## monoclinic Y3Au4Ga7 (001) surface (space group C2/m, monoclinic)
r²SCAN results
surface energy: 0.98 J/m²

## orthorhombic LiGe2N3 (space group Cmc2_1, orthorhombic)
r²SCAN results
shear modulus: 95 GPa
Young's modulus: 230 GPa

## orthorhombic CaSc2O4 (space group Pnma, orthorhombic)
DD-r2SCANH results
excess of the least direct gap over the band gap by DD-r2SCANH: 0.00 eV

## trigonal Na2SO3 (space group P-3, trigonal), temperature: 300
Boltzmann equation in the hybrid HSE06 results
mean width of the phonons, as a share of their frequency, at 300 K by the Boltzmann equation in HSE06: 10.87 %

## hexagonal Hf4PdC3 (space group P6_3/mmc, hexagonal)
r2SCAN+rVV10 results
density: 12.73 g/cm³
energy above competing phases: 52 meV/atom
cohesive energy: 7.77 eV/atom
states at Fermi level: 0.37 per eV per atom

## orthorhombic CuCrSnS4 (space group Imma, orthorhombic), transition: Néel
r2SCAN fit to orders results
mean-field Néel temperature by the fit to orders: 133 K
Curie-Weiss temperature by the fit to orders: -10 K
magnon bandwidth by the fit to orders: 38 meV
magnon speed by the fit to orders: 9.5 km/s

## orthorhombic CuNi3O4 (space group Cmmm, orthorhombic)
r2SCAN+U results
shear modulus: 92 GPa
Young's modulus: 240 GPa

## triclinic TiGe4O10 (112) surface (space group P-1, triclinic)
r²SCAN results
ionization potential: 8.01 eV

## tetragonal Li2ZnSiTe4 (space group I-42m, tetragonal)
r²SCAN results
lattice thermal conductivity along a at 300 K by the Boltzmann equation in r2SCAN: 6.93 W/(m K)
lattice thermal conductivity along b at 300 K by the Boltzmann equation in r2SCAN: 6.93 W/(m K)
lattice thermal conductivity along c at 300 K by the Boltzmann equation in r2SCAN: 3.26 W/(m K)
free path beyond which half of the heat is carried at 300 K by the Boltzmann equation in r2SCAN: 56.0 nm
mean lattice thermal conductivity with one isotope of each element at 300 K by the Boltzmann equation in r2SCAN: 5.92 W/(m K)
share of the heat-carrying phonons' scattering that is by four-phonon collisions at 300 K by the Boltzmann equation in r2SCAN: 15.7 %

## monoclinic MnCo3Ga4 (space group Cm, monoclinic)
r²SCAN results
density: 8.28 g/cm³
energy above competing phases: 101 meV/atom
cohesive energy: 3.71 eV/atom
states at Fermi level: 0.34 per eV per atom

## CaAlTaO5 (space group C2/c)
r²SCAN results
bulk modulus: 121 GPa

## trigonal Rb3DyNb2O8 (space group P-3m1, trigonal)
r²SCAN results
lowest optical vibration: 21 cm⁻¹
width of negative permittivity between 770 and 1250 cm⁻¹: 42.8 cm⁻¹

## KBrO4 (space group Pnma)
HSE results
volume: 17.4 Å³ per atom
experiment: volume 16.50 Å³/atom (diffraction)

## triclinic Ga5SnSb3Te (space group P1, triclinic)
HSE results
calculated least direct gap: 0.76 eV

## orthorhombic Fe5Pt (space group Cmmm, orthorhombic)
r²SCAN results
redness a* less yellowness b*: -4.9

## hexagonal Lu3Al (21-30) surface (space group P6_3/mmc, hexagonal)
r²SCAN results
surface energy: 1.32 J/m²